DFT results

In the lab, unstrained LaGaO3 (R-3c) shows a volume of 11.91 Å³/atom (diffraction). DFT-PBEsol predicts that rhombohedral perovskite LaGaO3 (+3.6% [1-100] uniaxial strain) has an atomic volume of 11.9 Å^3/atom.
DFT-PBEsol gives AgCu3Al2 (space group P3m1) an atomic volume of 13.6 Å^3/atom.